Computed values

* BC8 elemental tin: DFT-r2SCAN V/N 32.2 Å^3/atom; vs measured: Sn (I41/amd): volume 27.06 Å³/atom (298 K, diffraction)
* Li6ZnO4 [P4_2/nmc], (001) plane strained biaxially by +0.5%: PET-OMAD-S (machine-learned potential) V/N 8.9 Å^3/atom
* Ga2AlP3 [Cm]: DFT-PBEsol V/N 20.2 Å^3/atom
* SnSi6C7 [I-4m2], -2% biaxial strain in the (001) plane: DFT-PBE V/N 10.9 Å^3/atom